First-principles data

When NiAl2O4 (spinel, Fd-3m) is measured, the optical gap is 3.34 eV (ceramic, 298 K, UV-Vis absorption). r²SCAN+U+rVV10 gives inverse spinel NiAl₂O₄ in Imma, No. 74 a calculated electronic band gap of 4.03 eV.
DD-r²SCANH with spin-orbit coupling gives orthorhombic K₂ZnGeO₄ in Pca2₁, No. 29 a calculated electronic band gap of 6.74 eV.
GW (G₀W₀@r²SCAN) gives tetragonal Ba₇SrTi₈O₂₄ in I4mm, No. 107 (start: r²SCAN) a calculated electronic band gap of 3.54 eV.
HSE06 with spin-orbit coupling predicts that orthorhombic Bi₂In₃S₇ in Cmc2₁, No. 36 has a calculated electronic band gap of 0.00 eV.
r²SCAN+rVV10 gives tetragonal ZnGa₂S₄ in P4̄2m, No. 111 a calculated electronic band gap of 2.56 eV.
r²SCAN gives tetragonal NiPdGe in P4/nmm, No. 129 a calculated electronic band gap of 0.00 eV.
r²SCAN gives monoclinic Li₂Ti₃O₇ in P2₁/m, No. 11 a calculated electronic band gap of 3.55 eV.
G0W0 with spin-orbit coupling gives monoclinic Tl₂PbZrS₄ in C2/c, No. 15 a calculated electronic band gap of 1.53 eV.
HSE06 predicts that tetragonal TiBe₃Cd₄Sn₈P₁₆ in I4̄, No. 82 has a calculated electronic band gap of 0.90 eV.
HSE06 gives monoclinic Bi₃AsTe₆ in Cm, No. 8 (remark: without spin-orbit coupling) a calculated electronic band gap of 0.76 eV.
Measurements on AgAlGeSe4 (phase not stated) find an optical gap of 2.02 eV (298 K). DD-RSH-CAM with spin-orbit coupling predicts that tetragonal AgAlGeSe₄ in I4̄, No. 82 has a calculated electronic band gap of 1.77 eV.
Experimentally, K2ZnTe2 (Ibam) has a band gap of 3.0 eV (powder, optical). HSE06 gives K2ZnTe2 in Ibam a calculated electronic band gap of 2.92 eV.
HSE06 predicts that Na3SrMnN3 in R-3 has a calculated electronic band gap of 2.18 eV.
HSE06 predicts that Ba3P6O6N8 in P-3 has a calculated electronic band gap of 6.06 eV.
evGW0 gives orthorhombic Mg₄(CN₂)N₂ in Pnma, No. 62 a calculated electronic band gap of 4.07 eV.
r²SCANh gives orthorhombic Li₂MnN₂ in Ibam, No. 72 a calculated electronic band gap of 1.53 eV.
Experimentally, WO3 (phase not stated) has a band gap of 2.8 eV (orthorhombic). DD-r²SCANH with spin-orbit coupling gives WO3 in P21/c a calculated electronic band gap of 3.49 eV.
r²SCAN predicts that rhombohedral Sr₄PtO₆ in R3̄c, No. 167 has a calculated electronic band gap of 2.66 eV.
HSE06 predicts that triclinic NaBa₅Ir₄O₁₈ in P1, No. 1 has a calculated electronic band gap of 1.01 eV.
In the lab, YIn3 (Pm-3m) shows a band gap of 0 eV (a metal, no gap). r²SCAN+rVV10 predicts that AuCu3-type YIn₃ in Pm3̄m, No. 221 has a calculated electronic band gap of 0.00 eV.
HSE06 predicts that SrCa2F6 in I4/mmm has a calculated electronic band gap of 9.23 eV.
HSE06 gives triclinic Y₂₄Al₇RhO₄₈ in P1, No. 1 a calculated electronic band gap of 2.36 eV.
DD-r²SCANH with spin-orbit coupling gives tetragonal Cd₄ZnSe₅ in I4̄, No. 82 a calculated electronic band gap of 1.84 eV.
In experiments on CaIn2O4 (orthorhombic, Pnma), the band gap is 3.88 eV (powder, diffuse reflectance). r²SCAN+rVV10 predicts that cubic CaIn₂O₄ in Fd3̄m, No. 227 has a calculated electronic band gap of 2.62 eV.